DFT results

TmNi2B2C in I4/mmm by r2SCAN+rVV10 -> volume 10.4 Å³/atom
ZrAu<sub>2</sub> in I4/mmm by vdW-DF3-opt2 -> volume 18.6 Å³/atom
L21 Pd<sub>2</sub>ZrSn by RPBE -> volume 18.7 Å³/atom
distorted inverse spinel LiCuVO<sub>4</sub> by r2SCAN+rVV10 -> volume 10.0 Å³/atom; vs experimental value: volume 10.29 Å³/atom (diffraction)
FeB-type HfSi by OFR2 -> volume 16.8 Å³/atom; vs experimental value: volume 16.97 Å³/atom (diffraction)
L12 TaRh<sub>3</sub> by optB86b-vdW -> volume 14.5 Å³/atom; vs experimental value: volume 14.38 Å³/atom (diffraction)
ilmenite FeTiO<sub>3</sub> by r2SCAN+U -> volume 10.6 Å³/atom; vs experimental value: volume 10.53 Å³/atom (diffraction)
RuGa<sub>2</sub> in Fddd by r2SCAN-L -> volume 14.3 Å³/atom
layered perovskite Sr<sub>2</sub>TiO<sub>4</sub> by BLYP -> volume 14.3 Å³/atom; vs experimental value: volume 13.58 Å³/atom (diffraction)
CsInCl3 in I4/m by r2SCAN+D3 -> volume 31.6 Å³/atom
orthorhombic LaInO3 in Pnma by rev-vdW-DF2 -> volume 14.2 Å³/atom; vs experimental value: volume 13.97 Å³/atom (295 K, diffraction)
BaMgF<sub>4</sub> in Cmc2<sub>1</sub> by rev-vdW-DF2 -> volume 14.7 Å³/atom; vs experimental value: volume 14.44 Å³/atom (100 K, diffraction)
VMoO<sub>5</sub> in P4/n by DFT-HSE06 -> volume 14.7 Å³/atom; vs experimental value: volume 13.30 Å³/atom (diffraction)
LaNi<sub>12</sub>B<sub>6</sub> in Cmc2<sub>1</sub> by rVV10 -> volume 10.6 Å³/atom; vs experimental value: volume 10.37 Å³/atom (diffraction)
CsPbI<sub>2</sub>Br in Pnma by PBE0 -> volume 46.5 Å³/atom; vs experimental value: CsPbI2Br (P21/m): volume 48.16 Å³/atom (295 K, diffraction)
Ca2Ge in Pnma by revPBE -> volume 29.1 Å³/atom; vs experimental value: Ca2Ge (P63mc): volume 31.39 Å³/atom (diffraction)
spinel ZnGa2O4 in Fd-3m by revPBE -> volume 11.0 Å³/atom
WTe2 in Pmn21 by vdW-DF2 -> volume 30.0 Å³/atom
rock-salt YSb by LAK -> volume 31.3 Å³/atom; vs experimental value: volume 29.28 Å³/atom (diffraction)
BaV<sub>6</sub>O<sub>11</sub> in P6<sub>3</sub>/mmc by optB88-vdW -> volume 10.8 Å³/atom
inverse Heusler Fe2CoSi in F-43m by BEEF-vdW -> volume 11.1 Å³/atom
K3Mo10O30 in C2/m by optB86b-vdW -> volume 14.1 Å³/atom; vs experimental value: volume 14.08 Å³/atom (diffraction)
CaFe<sub>4</sub>Sb<sub>12</sub> in Im-3 by DFT-PBEsol -> volume 21.9 Å³/atom
Tl2Te3 in Cc by DFT-PBEsol -> volume 33.4 Å³/atom; vs experimental value: volume 32.91 Å³/atom (diffraction)
Tl2BiP2S7 in C2/c by DFT-PBEsol -> volume 25.3 Å³/atom; vs experimental value: volume 25.30 Å³/atom (175 K, diffraction)
3R-CuGaO<sub>2</sub> by r2SCANh -> volume 10.8 Å³/atom; vs experimental value: volume 11.32 Å³/atom (diffraction)
CsCl-type TmZn by r2SCAN+D4 -> volume 21.1 Å³/atom; vs experimental value: volume 21.70 Å³/atom (diffraction)
spinel CuV<sub>2</sub>S<sub>4</sub> by RPBE -> volume 17.8 Å³/atom
α-BiB<sub>3</sub>O<sub>6</sub> by AM05 (remark: it relaxed far from the starting structure) -> volume 12.1 Å³/atom; vs experimental value: volume 11.13 Å³/atom (diffraction)
layered CoLiO2 in R-3m by rVV10 -> volume 8.3 Å³/atom; vs experimental value: volume 8.04 Å³/atom (298 K, diffraction)
rock-salt ThN in Fm-3m by r2SCAN+D4 -> volume 17.1 Å³/atom; vs experimental value: volume 17.01 Å³/atom (diffraction)
BaHgS<sub>2</sub> in Pmc2<sub>1</sub> by B3LYP -> volume 30.2 Å³/atom; vs experimental value: volume 27.86 Å³/atom (296 K, diffraction)